Simulation summary

According to HISS, RbCl2 (space group C2/m, No. 12) has an atomic volume of 37.4 Å³ per atom.
According to r²SCAN, Ti2SiGe (space group Amm2) has an atomic volume of 15.3 Å³ per atom.
At the HSE level, WGa2 (space group Cmcm) shows an atomic volume of 15.1 Å³ per atom.
According to r2SCAN+rVV10, TiNi2 (space group Cmcm, No. 63) (+1% uniaxial strain along [010]) has an atomic volume of 12.0 Å³ per atom.
According to GGA-PBEsol, PdIn (space group Pm-3m) has an atomic volume of 17.1 Å³ per atom.
At the MS0 level, MgHfIrIn (space group F-43m, No. 216) shows an atomic volume of 17.9 Å³ per atom.
At the rev-vdW-DF2 level, HfGaS (space group P4/nmm, No. 129) shows an atomic volume of 17.4 Å³ per atom.
At the PET-OMat-S (machine-learned potential) level, InGaCdO4 (space group Imma, No. 74) shows an atomic volume of 13.2 Å³ per atom.
According to GGA-PBEsol, ZrMo2O8 (zirconium(IV) molybdate) (space group C2/c, No. 15) (-2.4% uniaxial strain along [010]) has an atomic volume of 12.8 Å³ per atom. Experimentally, unstrained ZrMo2O8 (C2/c) has a volume of 13.00 Å³/atom (diffraction).
At the r²SCAN level, Sr2N2Cl (space group C2/c, No. 15) shows an atomic volume of 19.9 Å³ per atom.
According to GGA-PBEsol, BaLaPd2Ga2 (space group P-3m1) has an atomic volume of 23.9 Å³ per atom.
At the GGA-PBEsol level, TiCuAl3 (space group I4mm) shows an atomic volume of 14.7 Å³ per atom.